Simulation summary

Mo3 Nb1 [P2/m] | SCAN | electronic DOS in a window of about ±0.2 eV centered on the Fermi energy 0.456 states/eV per atom | Fermi velocity averaged over the Fermi surface 7.500 10⁵ m/s
Al1 Co2 Ti1 [P4/mmm], -2.4% uniaxial strain along [001] | SCAN | electronic DOS in a window of about ±0.2 eV centered on the Fermi energy 0.643 states/eV per atom | Fermi velocity averaged over the Fermi surface 3.177 10⁵ m/s
Fe1 S3 Y1 [Pm-3m], on the lattice of LaFeS3 | r2SCAN meta-GGA | electronic DOS in a window of about ±0.2 eV centered on the Fermi energy 0.575 states/eV per atom | spin polarisation in the vicinity of the Fermi level -64.28 % | maximum local spin moment 2.927 μ_B
As3 B1 Ga1 In1 [P3m1] | PBE+D3 | electronic DOS in a window of about ±0.2 eV centered on the Fermi energy 0.051 states/eV per atom
Al4 Ir1 Pt3 [R3], -2% uniaxial strain along [0001] | revPBE | electronic DOS in a window of about ±0.2 eV centered on the Fermi energy 0.428 states/eV per atom
Cd1 Ga1 [Pnma] | DFT (PBEsol) | electronic DOS in a window of about ±0.2 eV centered on the Fermi energy 0.353 states/eV per atom
Os2BSb [P21] | r2SCAN meta-GGA | electronic DOS in a window of about ±0.2 eV centered on the Fermi energy 0.671 states/eV per atom
Si2 Ta2 Ti1 Zr1 [Amm2] | SCAN | electronic DOS in a window of about ±0.2 eV centered on the Fermi energy 0.788 states/eV per atom
Nb1 Ta3 [Cmmm], on the lattice of NbW3 | WC | electronic DOS in a window of about ±0.2 eV centered on the Fermi energy 1.262 states/eV per atom | Fermi velocity averaged over the Fermi surface 5.010 10⁵ m/s
Ge2 Si4 W3 [I4/mmm], +0.75% biaxial strain in the (001) plane | revPBE | electronic DOS in a window of about ±0.2 eV centered on the Fermi energy 0.131 states/eV per atom
alpha-Sn | WC | electronic DOS in a window of about ±0.2 eV centered on the Fermi energy 0.064 states/eV per atom | Voigt–Reuss–Hill shear modulus 21.00 GPa | VRH-averaged elastic modulus E 54.00 GPa | c11 62.44 GPa | c12 31.88 GPa | c44 25.98 GPa; vs experiment: C11 = 69 GPa (inelastic neutron scattering), C12 = 29.3 GPa (gray tin), C44 = 36.2 GPa (gray tin, 300 K); Sn (tetragonal, I41/amd): shear modulus = 20.4 GPa (polycrystal); Sn (β, I41/amd): Young's modulus = 50 GPa
Au1 Pd1 [R-3m], +0.5% biaxial strain in the (0001) plane | vdW-DF-cx | electronic DOS in a window of about ±0.2 eV centered on the Fermi energy 0.613 states/eV per atom | Fermi velocity averaged over the Fermi surface 5.232 10⁵ m/s | strain energy E_s 0.659 meV atom⁻¹ | average in-plane stress (tensile positive) 1.240 GPa